ZrYF$_7$ in #11 was studied in r2SCAN, where its net magnetic moment equals 0.00 μB/atom.
Mo$_2$VS$_4$ in #2 was studied in r2SCAN, where its volume equals 16.6 Å³/atom. In experiments on Mo2VS4 (C2/m), the volume is 16.03 Å³/atom (diffraction).
Within r2SCAN, CoFeTiSi in #129 is found to have a density of 6.91 g/cm³, an energy above competing phases of 26 meV/atom, a cohesive energy of 5.27 eV/atom and a states at Fermi level of 0.26 per eV per atom.
Within r²SCANh, Lu$_3$Ta$_2$O$_{10}$H in #9 is found to have a theoretical least direct gap of 4.96 eV, a theoretical band gap with spin-orbit coupling of 4.74 eV, a density of 9.01 g/cm³ and an energy above competing phases of 48 meV/atom.
CoAgF$_3$ in #62 was studied in r²SCAN+U, where its density equals 5.91 g/cm³.
Mn$_3$CsBr$_6$ in #139 was studied in r²SCAN+U+rVV10, where its largest atomic moment equals 4.42 μB, its magnetisation equals 0.00 T and its lead of parallel spins over the best other order equals -64 meV per magnetic atom.
CrCoAs in P-62m was studied in PBE, where its density equals 7.94 g/cm³, its energy above competing phases equals 24 meV/atom, its cohesive energy equals 4.21 eV/atom and its states at Fermi level equals 0.82 per eV per atom.
ordered Zr$_{0.5}$Ti$_{0.5}$F$_3$ in #225 was studied in HSE06, where its net magnetic moment equals 0.00 μB/atom.
C16 NiZr$_2$ in #140 was studied in r²SCAN+rVV10, where its volume equals 18.1 Å³/atom. Experimentally, it has a volume of 18.32 Å³/atom (diffraction).
Within PBE, Zn$_2$Na$_7$Te in #160 is found to have a density of 2.29 g/cm³, an energy above competing phases of 60 meV/atom, a cohesive energy of 1.46 eV/atom and a states at Fermi level of 0.29 per eV per atom.
Within r²SCAN+rVV10, KMnO2 in No. 59 is found to have a theoretical band gap of 2.35 eV.
Within r2SCAN, PbRbF$_3$ in #62 is found to have a formation energy of -2.65 eV/atom.
Ni7B3 in P63mc was studied in r2SCAN, where its volume equals 8.9 Å³/atom.
Sn$_3$In$_3$Fe$_2$O$_7$ in #160 was studied in r²SCAN+rVV10, where its density equals 6.23 g/cm³, its energy above competing phases equals 139 meV/atom and its cohesive energy equals 4.51 eV/atom.
Within r2SCAN, NiTiScB$_6$ in #51 is found to have a density of 4.60 g/cm³, an energy above competing phases of 29 meV/atom, a cohesive energy of 6.36 eV/atom and a states at Fermi level of 0.36 per eV per atom.
CdMg$_2$As$_2$ in #156 was studied in HSE06, where its theoretical least direct gap equals 0.98 eV.